{"formula": "Sm3Co6Sn5", "sg": "Immm", "xc": "r2SCAN meta-GGA", "cell volume per atom [Å^3/atom]": 19.1}
{"formula": "OsGe2", "sg": "C2/m", "xc": "r2SCAN meta-GGA", "cell volume per atom [Å^3/atom]": 15.7}
{"formula": "SrLiAs", "sg": "Pnma", "xc": "r2SCAN meta-GGA", "cell volume per atom [Å^3/atom]": 23.2, "observed": "volume 23.13 Å³/atom (295 K, diffraction)"}
{"formula": "AlBiTeO6", "sg": "P312", "xc": "HSE06 hybrid DFT", "cell volume per atom [Å^3/atom]": 12.4}
{"formula": "CoFe6Ge", "sg": "P4/mmm", "xc": "r2SCAN meta-GGA", "cell volume per atom [Å^3/atom]": 11.9}
{"formula": "phe-BeP2N4", "xc": "HSE06 hybrid DFT", "cell volume per atom [Å^3/atom]": 9.2}
{"formula": "Fe3U2Si", "sg": "P63/mmc", "xc": "r2SCAN meta-GGA", "cell volume per atom [Å^3/atom]": 15.0}
{"formula": "stannite CdAg2GeSe4", "xc": "HSE06 hybrid DFT", "cell volume per atom [Å^3/atom]": 26.6}
{"formula": "ZrMnFe", "sg": "Amm2", "xc": "r2SCAN meta-GGA", "cell volume per atom [Å^3/atom]": 15.6}
{"formula": "Lu3Sb2S", "sg": "P-3m1", "xc": "r2SCAN meta-GGA", "cell volume per atom [Å^3/atom]": 25.0}
{"formula": "Ta6Cu8Be15", "sg": "Fm-3m", "xc": "r2SCAN meta-GGA", "cell volume per atom [Å^3/atom]": 10.7}
{"formula": "ordered ScSe0.5S0.5", "sg": "P63/mmc", "xc": "r2SCAN meta-GGA", "cell volume per atom [Å^3/atom]": 18.9}
{"formula": "CuLaOS", "sg": "P4/nmm", "xc": "r2SCAN meta-GGA", "cell volume per atom [Å^3/atom]": 16.9, "observed": "volume 17.00 Å³/atom (diffraction)"}
{"formula": "Ti3InSe6", "sg": "P-3m1", "xc": "r2SCAN+rVV10", "cell volume per atom [Å^3/atom]": 22.4}
{"formula": "Ta2As4O11", "sg": "P-1", "xc": "r2SCAN meta-GGA", "cell volume per atom [Å^3/atom]": 14.7}
{"formula": "Bi3BaK2O9", "sg": "P-3m1", "xc": "r2SCAN+rVV10", "cell volume per atom [Å^3/atom]": 15.1}
{"formula": "ReV3", "sg": "Fm-3m", "xc": "r2SCAN meta-GGA", "cell volume per atom [Å^3/atom]": 13.4}
{"formula": "CaLaGe3", "sg": "Cmcm", "xc": "r2SCAN meta-GGA", "cell volume per atom [Å^3/atom]": 24.4}
{"formula": "Mg2Ca2As2O", "sg": "I4/mmm", "xc": "r2SCAN meta-GGA", "cell volume per atom [Å^3/atom]": 19.0}
{"formula": "BiY5P4", "sg": "R-3m", "xc": "r2SCAN+rVV10", "cell volume per atom [Å^3/atom]": 24.2}
{"formula": "LaRh5As2", "sg": "Immm", "xc": "r2SCAN meta-GGA", "cell volume per atom [Å^3/atom]": 16.8}
{"formula": "Ga2Mn", "sg": "P4/mmm", "xc": "r2SCAN meta-GGA", "cell volume per atom [Å^3/atom]": 16.3}
{"formula": "BeZn3S4", "sg": "I-42m", "xc": "r2SCAN+rVV10", "cell volume per atom [Å^3/atom]": 18.0}
{"formula": "Fe2HoCaO6", "sg": "Pmn21", "xc": "r2SCAN meta-GGA", "cell volume per atom [Å^3/atom]": 10.9}